rhombohedral Ba2PCl [R-3m, rhombohedral] by PBEsol (remark: doubtful) => relative permittivity εr (electronic contribution, averaged over directions) 5.904, orientationally averaged refractive index in the long-wavelength limit 2.430
trigonal GaAlN2 [P3m1, trigonal] by LDA => relative permittivity εr (electronic contribution, averaged over directions) 5.187, orientationally averaged refractive index in the long-wavelength limit 2.277, double refraction (ne − no) 0.037; vs experimental value: Al0.5Ga0.5N (alloy, P63mc): electronic permittivity 4.4 (film, in the basal plane, infrared ellipsometry)
cubic RbCl [Fm-3m, cubic], on the lattice of KCl by PBE+D3(BJ) => relative permittivity εr (electronic contribution, averaged over directions) 2.525, orientationally averaged refractive index in the long-wavelength limit 1.589, double refraction (ne − no) 0.000; vs experimental value: unstrained RbCl (Fm-3m): electronic permittivity 2.18 (square of refractive index), refractive index 1.549 (at 300 nm)
trigonal TiSiC2 [P3m1, trigonal], +0.5% uniaxial strain along [0001] by PBEsol (remark: doubtful) => relative permittivity εr (electronic contribution, averaged over directions) 14.14
cubic VCoSi [F-43m, cubic], +1% biaxial strain in the (001) plane by r2SCAN (remark: doubtful) => relative permittivity εr (electronic contribution, averaged over directions) 24.68, orientationally averaged refractive index in the long-wavelength limit 4.968
trigonal W3MoS7Se [P3m1, trigonal] by PBE+D3(BJ) (remark: doubtful) => relative permittivity εr (electronic contribution, averaged over directions) 12.18
InScO3 [P3m1] by PBE+D3(BJ) (remark: doubtful) => relative permittivity εr (electronic contribution, averaged over directions) 5.544, orientationally averaged refractive index in the long-wavelength limit 2.355
α-quartz SiO2 [P3_221, trigonal], +1.6% biaxial strain in the (0001) plane by PBE+D3(BJ) => relative permittivity εr (electronic contribution, averaged over directions) 2.389; vs experimental value: unstrained SiO2 (α-quartz, P3121): electronic permittivity 2.4
tetragonal Al3AsSb2 [I-4m2, tetragonal] by LDA (remark: doubtful) => relative permittivity εr (electronic contribution, averaged over directions) 11.41, orientationally averaged refractive index in the long-wavelength limit 3.378
rhombohedral GaAlAs2 [R3m, rhombohedral] by PBEsol (remark: doubtful) => relative permittivity εr (electronic contribution, averaged over directions) 11.80, orientationally averaged refractive index in the long-wavelength limit 3.436
trigonal HfSiC2 [P3m1, trigonal], -1.5% biaxial strain in the (11-20) plane by PBE (remark: doubtful) => relative permittivity εr (electronic contribution, averaged over directions) 13.39, orientationally averaged refractive index in the long-wavelength limit 3.659
trigonal K2PtF6 [P-3m1, trigonal] by PBE => relative permittivity εr (electronic contribution, averaged over directions) 2.324, orientationally averaged refractive index in the long-wavelength limit 1.524, double refraction (ne − no) -0.042; vs experimental value: refractive index 1.5 (powder, at 589 nm, along c, grain immersion in white light)
orthorhombic In2AlGaP3As [Pmm2, orthorhombic], at 3 GPa by PBE (remark: doubtful) => relative permittivity εr (electronic contribution, averaged over directions) 10.50, orientationally averaged refractive index in the long-wavelength limit 3.241
hexagonal AlBN2 [P-6m2, hexagonal] by LDA => relative permittivity εr (electronic contribution, averaged over directions) 4.511
trigonal TiAsCl [P3m1, trigonal] by PBE+D3(BJ) (remark: doubtful) => relative permittivity εr (electronic contribution, averaged over directions) 19.37
chalcopyrite MgSiAs2 [I-42d, tetragonal] by PBE (remark: doubtful) => relative permittivity εr (electronic contribution, averaged over directions) 10.22, orientationally averaged refractive index in the long-wavelength limit 3.197
cubic C [Fd-3m, cubic], at 2 GPa by PBEsol => relative permittivity εr (electronic contribution, averaged over directions) 5.790, orientationally averaged refractive index in the long-wavelength limit 2.406, double refraction (ne − no) 0.000; vs experimental value: C (diamond, Fd-3m) at ambient pressure: electronic permittivity 5.66 (square of optical refractive index), refractive index 2.417 (white light); C (graphite, P63/mmc) at ambient pressure: size of the birefringence 0.5 (single crystal)
orthorhombic LiSe2O2Cl [Imm2, orthorhombic], on the lattice of LiS2O2Cl by PBE+D3(BJ) (remark: doubtful) => relative permittivity εr (electronic contribution, averaged over directions) 5.195, orientationally averaged refractive index in the long-wavelength limit 2.279
monoclinic BaCaMg4As4 [P2/m, monoclinic] by PBEsol (remark: doubtful) => relative permittivity εr (electronic contribution, averaged over directions) 9.395, orientationally averaged refractive index in the long-wavelength limit 3.065
alpha-GaN, on the lattice of AlN by PW91 => relative permittivity εr (electronic contribution, averaged over directions) 5.432, orientationally averaged refractive index in the long-wavelength limit 2.331, double refraction (ne − no) 0.021; vs experimental value: unstrained GaN (P63mc): electronic permittivity 5.3; unstrained GaN (hexagonal, P63mc): refractive index 2.4
trigonal PbMgSSe [P3m1, trigonal] by PBE (remark: doubtful) => relative permittivity εr (electronic contribution, averaged over directions) 10.09, orientationally averaged refractive index in the long-wavelength limit 3.176
rhombohedral Cu2S [R-3m, rhombohedral] by PBEsol (remark: doubtful) => relative permittivity εr (electronic contribution, averaged over directions) 10.84
rhombohedral AgBiO2 [R-3m, rhombohedral], +1.5% biaxial strain in the (0001) plane, other dimensions held by PBE => relative permittivity εr (electronic contribution, averaged over directions) 6.406, orientationally averaged refractive index in the long-wavelength limit 2.531, double refraction (ne − no) -0.298, frequency of the lowest Γ-point optical mode (negative values denote imaginary frequencies) -27.47 cm-1
LiCuS [F-43m], at 4 GPa by PBEsol (remark: doubtful) => relative permittivity εr (electronic contribution, averaged over directions) 7.407
trigonal ScAlP2 [P3m1, trigonal], at 1 GPa by LDA => relative permittivity εr (electronic contribution, averaged over directions) 9.216, orientationally averaged refractive index in the long-wavelength limit 3.036
hexagonal NaMgP [P6_3mc, hexagonal], +1.5% biaxial strain in the (0001) plane by LDA (remark: doubtful) => relative permittivity εr (electronic contribution, averaged over directions) 7.573, orientationally averaged refractive index in the long-wavelength limit 2.752
Cd4Mg2SeS5 [P3m1] by PBEsol (remark: doubtful) => relative permittivity εr (electronic contribution, averaged over directions) 5.785, orientationally averaged refractive index in the long-wavelength limit 2.405
rock-salt CsF by PBEsol => relative permittivity εr (electronic contribution, averaged over directions) 2.417, orientationally averaged refractive index in the long-wavelength limit 1.554, double refraction (ne − no) 0.000; vs experimental value: electronic permittivity 2.16, refractive index 1.481 (at 589 nm)
cubic CaTiO3 [Pm-3m, cubic], on the lattice of SrTiO3 by PBE => relative permittivity εr (electronic contribution, averaged over directions) 6.219, orientationally averaged refractive index in the long-wavelength limit 2.494, double refraction (ne − no) 0.000; vs experimental value: unstrained CaTiO3 (Pnma): electronic permittivity 5.7 (single crystal, infrared reflectivity fit); unstrained CaTiO3 (perovskite, Pnma): size of the birefringence 0.017 (at 589 nm); unstrained CaTiO3 (perovskite, orthorhombic, Pnma): refractive index 2.38 (at 589 nm)
hexagonal AlN [P6_3/mmc, hexagonal], started as NiAs type by PBE+D3(BJ) => relative permittivity εr (electronic contribution, averaged over directions) 5.279; vs experimental value: AlN (P63mc): electronic permittivity 4.6
K3NaCr2O8 [P-3m1], +3% uniaxial strain along [0001], other dimensions held by PBEsol => relative permittivity εr (electronic contribution, averaged over directions) 2.801, orientationally averaged refractive index in the long-wavelength limit 1.673, double refraction (ne − no) 0.004; vs experimental value: unstrained K3NaCr2O8 (hexagonal, P-3m1): refractive index 1.7361 (at 589 nm, along c)
zinc-blende MgSe by PBE+D3(BJ) => relative permittivity εr (electronic contribution, averaged over directions) 4.639, orientationally averaged refractive index in the long-wavelength limit 2.154, double refraction (ne − no) 0.000; vs experimental value: MgSe (phase not stated): refractive index 2.48 (at 589 nm); MgSe (rock-salt, Fm-3m): electronic permittivity 5.95